Simulation summary

[PET-OMAD-S (machine-learned potential)] C3 Sn2 Zr5 in R-3m: formation energy = -0.9 eV atom⁻¹
[r2SCAN meta-GGA] Cd5S4Se in I4/m, +2% uniaxial strain along [001], other dimensions held: strong-absorption onset (α = 10 μm⁻¹) = 2.679 eV, R(589 nm) = 28.59 %, refractive index at a wavelength of 589 nm = 3.295, optical constant k at λ = 589 nm = 0.104, refractive index at a wavelength of 193 nm = 1.557, optical constant k at λ = 193 nm = 1.851
[TM] VRuMn2 in P4/mmm (remark: not the ground state; doubtful): V/N = 12 Å^3/atom
[DFT (PBEsol)] Al5 As7 P1 Sb3 in R3m: V/N = 26 Å^3/atom
[MS-B86bl] Cd3 Mg1 S1 Se1 Te2 in Cm: formation energy = -0.7 eV atom⁻¹
[WC] Ge1 In1 Te2 in R-3m: density of states N(E) averaged over approximately EF ± 0.4 eV = 0.400 states/eV per atom
[DFT-LDA] Heusler LuNi2Sn in Fm-3m: calculated energy band gap = 0.0 eV
[DFT (PBEsol)] Al2 Co7 in P-3m1, ferromagnetic order: cell length a = 3.947 Å, cell parameter along the c axis = 7.283 Å, ρ_calc = 7.884 g/cm^3, average nearest-neighbor distance ⟨dNN⟩ = 2.407 Å
[PBEsol+SOC] Cr1 Rh3 in Pm-3m, (001) in-plane biaxial strain of -2%: density of states N(E) averaged over approximately EF ± 0.2 eV = 0.898 states/eV per atom, largest on-site spin moment = 1.594 Bohr magnetons, largest orbital moment magnitude on any atom = 0.015 Bohr magnetons
[r2SCAN meta-GGA] delta-MoN in P6_3mc, at a pressure of 10 GPa: V/N = 10 Å^3/atom; vs measured: MoN (P63mc) at ambient pressure: volume = 10.01 Å³/atom (diffraction)
[SCAN+rVV10] Au4 In2 P1 Sb1 in I4/mmm: V/N = 21 Å^3/atom
[MACE-MPA-0 (machine-learned potential)] CoB in P63/mmc: wavenumber of the lowest-lying optical phonon at the Brillouin zone centre (negative if imaginary) = 239.3 cm^-1
[DFT (PBEsol)] Au1 F6 P1 in Fm-3m, same cell size and shape as AuAsF6: electron effective mass m* = 0.70 mₑ
[r2SCAN meta-GGA] C1 Ge3 Sn2 in P3m1: V/N = 22 Å^3/atom
[PET-OMat-S (machine-learned potential)] pyrite-type IrO2, (001) in-plane biaxial strain of -1.5%: V/N = 10 Å^3/atom; vs measured: unstrained IrO2 (P42/mnm): volume = 10.68 Å³/atom (diffraction)
[DFT (PBEsol)] Au4 Ni1 Pt5 in P4/mmm (remark: doubtful): refractive index at a wavelength of 589 nm = 2.002, optical constant k at λ = 589 nm = 4.228, refractive index at a wavelength of 193 nm = 1.740